Simulation summary

[HSE06@PBE] cubic ordered Sn₀.₁₂₅Si₀.₃₇₅Ge₀.₅ (No. 215), -2% biaxial strain in the (001) plane: computed minimum direct band gap = 0.606 eV
[MACE-MPA-0 (machine-learned potential)] RuCuAl4 (P4/mmm): stiffness matrix element C44 = 53.58 GPa, Poisson's ratio (Voigt–Reuss–Hill average) = 0.270, polycrystalline longitudinal sound velocity = 6.688 km/s, polycrystalline transverse sound velocity = 3.755 km/s, Debye characteristic temperature from elastic data = 487.7 K
[DFT (LDA)] AuNiO2 (P63/mmc), +3% uniaxial strain along [1-100]: net magnetization = 0.13 μB per atom
[DFT-PBEsol] FeB-type HfSi (No. 62): volume = 16.8 Å³ per atom [experiment: volume = 16.97 Å³/atom (diffraction)]
[DFT (LDA)] SnPBr (P3m1), at 1 GPa: computed minimum direct band gap = 1.073 eV
[DFT-PBE] tetragonal ordered Ga₀.₅Al₀.₅P (No. 115): ΔE vs. R3m order = 0.686 meV/atom
[DFT-PBE] monoclinic Ag₂CuSn (No. 11), -1.2% biaxial strain in the (001) plane: volume = 17.8 Å³ per atom
[DFT-PBEsol] zinc-blende AlP (F-43m), +1.6% biaxial strain in the (111) plane: volume = 21.0 Å³ per atom
[DFT-PBE] TlCl (Fm-3m) (remark: doubtful): shear modulus (VRH average) = 7.07 GPa, Young's modulus (Voigt–Reuss–Hill average) = 18.89 GPa, stiffness matrix element C11 = 38.26 GPa, stiffness matrix element C12 = 9.65 GPa, stiffness matrix element C44 = 4.22 GPa, Poisson's ratio (Voigt–Reuss–Hill average) = 0.336 [experiment: TlCl (Pm-3m): shear modulus = 9.2 GPa, Young's modulus = 24 GPa, Poisson's ratio = 0.33]
[DFT-PBEsol] monoclinic HfO₅W (No. 6), +2% biaxial strain in the (001) plane, other dimensions held: elastic strain energy = 12.17 meV/atom, average in-plane stress (σxx + σyy)/2 (tensile > 0) = 7.288 GPa
[PET-OMat-S (machine-learned potential)] trigonal ordered Si₀.₅Ge₀.₂₅Sn₀.₂₅ (No. 156), -3% biaxial strain in the (0001) plane: volume = 24.2 Å³ per atom
[DFT (LDA)] α-CaF₂: frequency of the lowest Γ-point optical mode (negative values denote imaginary frequencies) = 281.2 cm^-1, mean high-frequency relative permittivity = 2.374 [experiment: electronic permittivity = 2.045 (fluorite)]
[DFT (LDA)] rock salt CTi: volume = 9.6 Å³ per atom [experiment: volume = 10.13 Å³/atom (diffraction)]
[MACE-MPA-0 (machine-learned potential)] hexagonal CK₆O (No. 187): volume = 31.3 Å³ per atom
[MACE-MPA-0 (machine-learned potential)] wurtzite BeO (P63mc), +1% biaxial strain in the (0001) plane: volume = 7.2 Å³ per atom [experiment: unstrained BeO (P63mc): volume = 6.90 Å³/atom (diffraction)]
[DFT-PBE] wurtzite GaN (No. 186): stiffness matrix element C33 = 353.8 GPa, stiffness matrix element C44 = 89.24 GPa, Poisson's ratio (Voigt–Reuss–Hill average) = 0.245, estimated Vickers hardness (empirical correlation) = 15.77 GPa, polycrystalline longitudinal sound velocity = 7.238 km/s, polycrystalline transverse sound velocity = 4.204 km/s [experiment: C33 = 398 GPa (single crystal, 300 K), C44 = 101 GPa (wurtzite), Poisson's ratio = 0.23 (wurtzite), Vickers hardness = 15.1 GPa, longitudinal speed of sound = 7.8 km/s (from the single-crystal elastic constants), transverse speed of sound = 4.44 km/s (from the single-crystal elastic constants)]
[PET-MAD-S 1.6+D3(BJ) (machine-learned potential)] orthorhombic Ba₂O₆SnTi (No. 25), at 3 GPa: volume = 13.2 Å³ per atom
[PET-OMat-S (machine-learned potential)] orthorhombic GeIr (No. 62), -1% biaxial strain in the (001) plane: volume = 15.9 Å³ per atom [experiment: unstrained GeIr (Pnma): volume = 15.37 Å³/atom (diffraction)]
[r²SCAN+rVV10] triclinic Ge₂SeSnTe₂ (No. 1): computed band gap = 0.41 eV
[DFT-r2SCAN] monoclinic IrSi₄Ti₃ (No. 6), -0.75% uniaxial strain along [100]: a-axis lattice constant = 4.874 Å, b-axis lattice constant = 3.765 Å, c-axis length = 6.234 Å, density = 6.507 g/cm^3, mean distance to the closest neighbouring atom = 2.468 Å, smallest first-neighbour distance of silicon = 2.408 Å
[DFT-PBE] orthorhombic CdFeIn₈ (No. 21), +5.4% shear strain between [010] and [100]: net magnetization = 0.17 μB per atom
[PET-MAD-S 1.6 (machine-learned potential)] monoclinic Au₃KS₂ (No. 12), +2.25% uniaxial strain along [001]: elastic strain energy = 0.551 meV/atom, uniaxial tensile stress (negative in compression) = 0.312 GPa
[SevenNet-l3i5 (machine-learned potential)] rhombohedral Ge₁₃Si (No. 160): volume = 23.5 Å³ per atom
[PET-OMat-S (machine-learned potential)] monoclinic GaIn₂N₄Sb (No. 8): volume = 15.5 Å³ per atom